Simulation summary

| Formula | Space group | System | lab value | Method | Remark | Result |
|---|---|---|---|---|---|---|
| tetragonal EuMnSb2 | I4/mmm | - | - | PBE | not the ground state | ρ_calc 7.281 g/cm³; mean NN distance 2.966 Å; unit cell dimension a 4.404 Å; length of lattice vector c 21.18 Å; Eu-site bond length averaged over the 12 nearest neighbours 3.412 Å |
| orthorhombic Ca2I2O | Cmmm | - | - | PBE | - | ρ_calc 4.084 g/cm³; mean NN distance 2.726 Å; unit cell dimension a 6.271 Å; b-axis lattice constant 12.64 Å; length of lattice vector c 3.590 Å; Ca-site bond length averaged over the 2 nearest neighbours 2.360 Å |
| tetragonal Ir5NiTa2Ti2 | P4mm | - | - | PBEsol | - | ρ_calc 16.57 g/cm³; mean NN distance 2.643 Å; unit cell dimension a 3.232 Å; length of lattice vector c 14.18 Å; mean distance between the Ir site and its first-shell neighbors 2.843 Å |
| fluorite-type AuGa2 | - | - | a = 6.07 Å (fluorite type (C1)) | PBEsol | - | ρ_calc 9.929 g/cm³; mean NN distance 2.634 Å; unit cell dimension a 6.083 Å; Ga-site bond length averaged over the 4 nearest neighbours 2.634 Å |
| ZrHfO4 | I-4m2 | - | - | PBE | - | ρ_calc 6.428 g/cm³; mean NN distance 2.075 Å; unit cell dimension a 4.018 Å; length of lattice vector c 10.68 Å; Hf-site bond length averaged over the 6 nearest neighbours 2.091 Å |
| orthorhombic Al2Cd3Pt3 | Pmm2 | - | - | PBE | - | ρ_calc 11.04 g/cm³; mean NN distance 2.586 Å; unit cell dimension a 4.069 Å; b-axis lattice constant 7.688 Å; length of lattice vector c 4.694 Å; Al-site bond length averaged over the 4 nearest neighbours 2.510 Å |
| CaZrCSe | P3m1 | - | - | PBE | - | ρ_calc 3.482 g/cm³; mean NN distance 2.271 Å; unit cell dimension a 4.261 Å; length of lattice vector c 6.741 Å; Ca-site bond length averaged over the 3 nearest neighbours 2.555 Å |
| tetragonal AlCoMnNi | P4mm | - | - | PBEsol | - | ρ_calc 7.191 g/cm³; mean NN distance 2.456 Å; unit cell dimension a 2.880 Å; length of lattice vector c 5.554 Å; Mn-site bond length averaged over the 14 nearest neighbours 2.625 Å |
| tetragonal AlAs2In2P | I-4m2 | - | - | PBE | - | ρ_calc 4.590 g/cm³; mean NN distance 2.542 Å; unit cell dimension a 4.209 Å; length of lattice vector c 17.87 Å; Al-site bond length averaged over the 4 nearest neighbours 2.504 Å |
| NiTiSb | F-43m | - | a = 5.878 Å (diffraction) | PBEsol | - | ρ_calc 7.491 g/cm³; mean NN distance 2.543 Å; unit cell dimension a 5.872 Å; Ti-site bond length averaged over the 4 nearest neighbours 2.543 Å |
| tetragonal Cd2CuTi | P4/mmm | at 16 GPa | - | PBEsol | doubtful | ρ_calc 9.197 g/cm³ |
| TiIn | Pm-3m | - | - | PBEsol | - | ρ_calc 7.273 g/cm³; mean NN distance 2.889 Å; unit cell dimension a 3.336 Å; Ti-site bond length averaged over the 8 nearest neighbours 2.889 Å |
| Mg2Zn2SeTe3 | Fmm2 | - | - | r2SCAN | - | ρ_calc 4.541 g/cm³; mean NN distance 2.583 Å; unit cell dimension a 8.664 Å; b-axis lattice constant 8.724 Å; length of lattice vector c 12.41 Å; Zn-site bond length averaged over the 4 nearest neighbours 2.623 Å |
| chalcopyrite AlCuS2 | - | - | density 3.47 g/cm³ (chalcopyrite), a = 5.323, c = 10.44 Å (chalcopyrite, 298 K) | PBEsol | - | ρ_calc 3.557 g/cm³; mean NN distance 2.269 Å; unit cell dimension a 5.254 Å; length of lattice vector c 10.46 Å; Al-site bond length averaged over the 4 nearest neighbours 2.267 Å |
| hexagonal Cs2F6Th | P-62m | - | - | r2SCAN | - | ρ_calc 5.828 g/cm³; mean NN distance 2.490 Å; unit cell dimension a 7.209 Å; length of lattice vector c 3.873 Å; Cs-site bond length averaged over the 9 nearest neighbours 3.074 Å |
| rhombohedral GeP2Zn | R3m | - | GeP2Zn (chalcopyrite, I-42d): density 4.17 g/cm³ | PBE | - | ρ_calc 4.008 g/cm³; mean NN distance 2.338 Å; unit cell dimension a 3.894 Å; length of lattice vector c 18.93 Å; P-site bond length averaged over the 4 nearest neighbours 2.384 Å |